First-principles data

## rhombohedral AuZn in No. 166
LDA results
crystallographic density D_x: 14.32 g/cm^3
average nearest-neighbor distance: 2.700 angstrom
lattice constant a: 2.871 angstrom
unit cell dimension c: 12.79 angstrom
mean distance d_avg of the 12 nearest atoms from the Au site: 2.785 angstrom

## hexagonal CoPtSSe in No. 187
PBEsol results
remark: not the ground state
net magnetic moment μ: 0.00 μB per atom

## Ba3ZrTi2O9 in Pmm2, +1.12% shear strain between [100] and [010]
r2SCAN results
remark: doubtful: the cell may not be fully relaxed
average nearest-neighbor distance: 2.124 angstrom
minimum distance from O to its nearest neighbors: 1.830 angstrom
longest O bond length in the first coordination shell: 2.139 angstrom

## rhombohedral MgZnSnGeO6 in No. 146, external pressure of 4 GPa
RPBE results
electron effective mass m*: 0.27 m₀

## tetragonal Hf4AlGa in No. 97
PBEsol results
density of states N(E) averaged over approximately E_F ± 0.4 eV: 0.947 states/eV per atom

## MgB2H8 in P42nm
LDA results
electron effective mass m*: 0.51 m₀

## trigonal ZnAl2 in No. 164
PBE results
density of states N(E) averaged over approximately E_F ± 0.2 eV: 0.346 states/eV per atom
average Fermi velocity: 12.82 10⁵ m/s

## hexagonal NaZn2 in No. 191
LDA results
computed E_gap: 0.00 eV

## CsTe2Se6 in R-3m
MACE-MPA-0 (machine-learned potential) results
E_form: -0.14 eV per atom

## trigonal Lu2MnGeTe5 in No. 156
rev-vdW-DF2 results
maximum local spin moment: 4.186 μB

## cubic CoCd2TeO6 in No. 225
PBEsol results
remark: doubtful: it includes the strain energy of another functional's geometry
E_form: -0.78 eV per atom

## orthorhombic CdAgCu in No. 74, under biaxial strain of +1% in the (010) plane
PBEsol results
longest Cd bond length in the first coordination shell: 3.227 angstrom
strain perpendicular to the (010) plane: -1.289 %

## ScGaMgO4 in R3m, +4.5% biaxial strain in the (10-10) plane
PET-MAD-S 1.6 (machine-learned potential) results
atomic volume: 11.8 Å^3/atom

## tetragonal PbH2GeO4 in No. 122
SevenNet-l3i5 (machine-learned potential) results
lowest q = 0 optical phonon frequency ν_opt (minus sign if imaginary): -690.2 1/cm

## Ag5CuSn2 in Pmm2, +1.2% uniaxial strain along [100]
PET-MAD-S 1.6 (machine-learned potential) results
atomic volume: 18.1 Å^3/atom

## monoclinic Al13Os4 in No. 12, uniaxially strained by -0.75% along [100]
PBE results
density of states N(E) averaged over approximately E_F ± 0.4 eV: 0.256 states/eV per atom
strain energy: 0.602 meV per atom
uniaxial stress σ (positive in tension): -1.666 GPa

## monoclinic Na2TaNbAs4 in No. 12
PBE results
mean distance d_avg of the 3 nearest atoms from the As site: 2.642 angstrom

## triclinic In5Ga3O12 in No. 1
PBE results
remark: doubtful
direction-averaged hole mass m_h (harmonic mean): 3.106 m₀

## cubic InN in No. 216
PBEsol results
crystallographic density D_x: 6.936 g/cm^3
average nearest-neighbor distance: 2.156 angstrom
lattice constant a: 4.978 angstrom
mean distance d_avg of the 4 nearest atoms from the N site: 2.156 angstrom
lab value: density 6.97 g/cm³ (cubic, X-ray), a = 4.98 Å (cubic, 300 K)

## orthorhombic ZrTiH2 in No. 47, uniaxially strained by +3% along [010], zero transverse strain
AM05 results
density of states N(E) averaged over approximately E_F ± 0.2 eV: 0.599 states/eV per atom
average Fermi velocity: 2.780 10⁵ m/s
strain energy: 6.135 meV per atom
uniaxial stress σ (positive in tension): 5.373 GPa

## orthorhombic Nb4Ga3Al in No. 47
MACE-MPA-0 (machine-learned potential) results
atomic volume: 16.7 Å^3/atom

## tetragonal V5B2Si in No. 140, uniaxially strained by +1% along [110]
PBEsol results
density of states N(E) averaged over approximately E_F ± 0.4 eV: 0.483 states/eV per atom
strain energy: 1.383 meV per atom
uniaxial stress σ (positive in tension): 4.099 GPa

## γ-LiAlO2, under biaxial strain of +0.8% in the (001) plane
PET-MAD-S 1.6+D3(BJ) (machine-learned potential) results
atomic volume: 10.3 Å^3/atom
lab value: unstrained LiAlO2 (P41212): volume 10.43 Å³/atom (345 K, diffraction)

## 24R-ZnS, uniaxially strained by +2% along [0001]
PBEsol results
atomic volume: 19.4 Å^3/atom
lab value: unstrained ZnS (10-layer polytype, P63mc): volume 19.76 Å³/atom (diffraction)

## orthorhombic CoAl2 in No. 65
PBE results
remark: doubtful: it includes the strain energy of another functional's geometry
E_form: -0.30 eV per atom

## tetragonal Sr2RuSnO6 in No. 87, under biaxial strain of -1.6% in the (001) plane
PBEsol results
strain perpendicular to the (001) plane: 1.250 %

## trigonal BaK2S2 in No. 164
MACE-MPA-0 (machine-learned potential) results
c44: 13.97 GPa
Voigt-Reuss-Hill Poisson ratio ν_VRH: 0.283
polycrystalline longitudinal sound velocity: 3.814 km/s
aggregate shear-wave velocity V_S: 2.097 km/s
Debye temperature from elastic constants: 216.3 K

## monoclinic Ge2BiSb3Te8 in No. 8, external pressure of 4.5 GPa
PET-OMat-S (machine-learned potential) results
atomic volume: 28.1 Å^3/atom

## orthorhombic CdSSe4 in No. 31
r²SCAN+D3(BJ) results
lattice constant a: 7.634 angstrom
b-axis length: 7.159 angstrom
unit cell dimension c: 6.990 angstrom
crystallographic density D_x: 4.002 g/cm^3
average nearest-neighbor distance: 2.349 angstrom
minimum distance from Se to its nearest neighbors: 2.135 angstrom

## Ca2InTaO6 in I4/m
MACE-MPA-0 (machine-learned potential) results
remark: without LO-TO splitting
top zone-centre optical mode: 800 1/cm

## Fe3Co2Pt in P-3m1
PET-OMat-S (machine-learned potential) results
c11: 272.3 GPa
c12: 129.7 GPa
c13: 96.18 GPa
c33: 313.8 GPa
c44: 28.54 GPa

## PdPtGeSi in Pm
PBEsol results
E_form: -0.59 eV per atom